First-principles data

Q: What does rigid-ion Morse (force field) give for tetragonal strontium zirconium titanium oxide (Sr<sub>3</sub>ZrTi<sub>2</sub>O<sub>9</sub>) [P4/mmm, tetragonal]?
A: The lowest zone-center optical phonon frequency (negative if imaginary) is 87.72 cm^-1.

Task: estimate the DFT (PBEsol) result for rhombohedral Mg<sub>2</sub>AsI [R3m, rhombohedral] (biaxial ε<sub>∥</sub> = +1.5%, (0001) plane).
Answer: lowest zone-center optical phonon frequency (negative if imaginary) 41.89 cm^-1

Q: What does DFT (PBEsol) give for tetragonal yttrium gallium nitride (Y<sub>2</sub>GaN<sub>3</sub>) [I4/mmm, tetragonal] (remark: without LO-TO splitting)?
A: The highest-frequency Γ mode without LO–TO splitting is 709 cm^-1.

Task: estimate the DFT (r2SCAN) result for cubic zinc cobalt germanide (ZnCo<sub>2</sub>Ge) [Fm-3m, cubic] (same cell size and shape as MnCo<sub>2</sub>Ge).
Answer: net magnetic moment μ 0.3 μB/atom

When unstrained SiC (4H, P63mc) is measured, a = 3.073, c = 10.115 Å and the density is 3.21 g/cm³.
Task: estimate the DFT (PBEsol) result for 4H-silicon carbide (biaxial ε<sub>∥</sub> = +4.5%, (0001) plane).
Answer: a-axis length 3.218 angstrom, lattice constant c 9.996 angstrom, ρ<sub>calc</sub> 2.970 g/cc, average nearest-neighbor distance 1.900 angstrom, shortest Si–neighbor distance in the first coordination shell 1.896 angstrom and maximum first-shell Si–neighbour separation r<sub>max</sub> 1.954 angstrom

Task: estimate the DFT (r2SCAN) result for trigonal Al<sub>2</sub>BN<sub>3</sub> [P3m1, trigonal] (at 2 gigapascals) (remark: doubtful).
Answer: CBM effective mass 0.65 m_e

Task: estimate the r2SCAN+rVV10 result for InNaO [P4/mmm] (+2.25% biaxial strain in the (110) plane).
Answer: DOS near E<sub>F</sub> (about ±0.2 eV) 0.201 states/eV per atom

Q: What does MACE-MPA-0 (machine-learned potential) give for monoclinic ordered Ga<sub>0.375</sub>Al<sub>0.625</sub>N [Cm, monoclinic] ((001) plane strained biaxially by -1.5%, remaining dimensions unchanged)?
A: The ΔE vs. the undeformed cell is 6.616 meV per atom and the average in-plane stress (tensile positive) is -6.548 GPa.

Q: What does DFT (PBE) give for CoNiAl [Cm] (+2% biaxial strain in the (001) plane)?
A: The calculated band gap E<sub>g</sub> is 0.0 eV.

Task: estimate the DFT (PBEsol) result for Si3GeO8 [R-3] (-1.5% biaxial strain in the (0001) plane).
Answer: calculated smallest valence-to-conduction band gap at the same k-point 3.363 eV

Q: What does DFT (PBE) give for orthorhombic copper selenide (Cu<sub>3</sub>Se<sub>2</sub>) [Cmm2, orthorhombic] (biaxial ε<sub>∥</sub> = -3.6%, (001) plane) (remark: doubtful: it relaxed to a cell whose proportions differ from the given one's by over 8%)?
A: The calculated band gap E<sub>g</sub> is 0.0 eV.

Task: estimate the DFT (PBE) result for rhombohedral lead iron tin oxide (PbFe<sub>2</sub>SnO<sub>6</sub>) [R3, rhombohedral].
Answer: net magnetic moment μ 0.0 μB/atom

Experimentally, BaSnF4 (P4/nmm) has a highest zone-centre phonon of 467 cm⁻¹ (powder, Raman at ambient pressure).
Task: estimate the PBE+D3(BJ) result for t-barium tetrafluorostannate (+1% [110] uniaxial strain) (remark: without LO-TO splitting).
Answer: highest-frequency Γ mode without LO–TO splitting 440 cm^-1

Q: What does DFT (r2SCAN) give for hexagonal TiSiO<sub>4</sub> (titanium orthosilicate) [P6<sub>3</sub>mc, hexagonal]?
A: The CBM effective mass is 2.96 m_e.

Task: estimate the DFT (r2SCAN) result for orthorhombic gallium aluminum antimonide (Ga<sub>6</sub>AlSb<sub>7</sub>) [Imm2, orthorhombic] (biaxial ε<sub>∥</sub> = +0.5%, (001) plane).
Answer: V/N 29 Å³ per atom

Task: estimate the DFT (PBEsol) result for Fe2CoPd [P4/mmm].
Answer: ρ<sub>calc</sub> 9.496 g/cc, average nearest-neighbor distance 2.479 angstrom, a-axis length 2.694 angstrom, lattice constant c 6.673 angstrom and Pd-site bond length averaged over the 14 nearest neighbours 2.761 angstrom

Task: estimate the CHGNet 0.3.0 (machine-learned potential) result for Ta4NbN5 [Amm2] (-1% biaxial strain in the (001) plane).
Answer: V/N 11 Å³ per atom

Q: What does PET-OMat-S (machine-learned potential) give for Fe2PI [P-6m2]?
A: The V/N is 17 Å³ per atom.

In the lab, unstrained Si (Fd-3m) shows a volume of 20.02 Å³/atom (298 K, diffraction).
Q: What does PET-OMAD-S (machine-learned potential) give for simple cubic silicon (biaxial ε<sub>∥</sub> = -2%, (111) plane)?
A: The V/N is 16 Å³ per atom.

Q: What does HSE06@PBE give for SnGeO4 [Pmn21] (-1.6% biaxial strain in the (001) plane)?
A: The calculated band gap E<sub>g</sub> is 2.6 eV.

Q: What does TPSS give for orthorhombic iron nickel tin germanide (Fe<sub>5</sub>NiSnGe) [Amm2, orthorhombic]?
A: The DOS near E<sub>F</sub> (about ±0.2 eV) is 0.615 states/eV per atom, the DOS spin polarization near E<sub>F</sub> is -10.20 % and the maximum spin magnetic moment on a single atom is 2.394 Bohr magnetons.

Task: estimate the PET-OMat-S (machine-learned potential) result for rhombohedral Fe<sub>3</sub>CdSn intermetallic [R3m, rhombohedral].
Answer: V/N 16 Å³ per atom

Q: What does DFT (PBEsol) give for monoclinic scandium gallium oxide (ScGa<sub>3</sub>O<sub>6</sub>) [Cm, monoclinic] (biaxial ε<sub>∥</sub> = +0.8%, (001) plane)?
A: The maximum first-shell Sc–neighbour separation r<sub>max</sub> is 2.352 angstrom and the (001) out-of-plane strain is -0.670 %.

In the lab, CuSe (hexagonal CuSe, P63/mmc) shows a highest zone-centre phonon of 262 cm⁻¹ (powder, micro-Raman spectroscopy).
Task: estimate the r2SCAN+rVV10 result for tetragonal CuSe (copper(II) selenide) [P4/nmm, tetragonal] (remark: without LO-TO splitting).
Answer: highest-frequency Γ mode without LO–TO splitting 237 cm^-1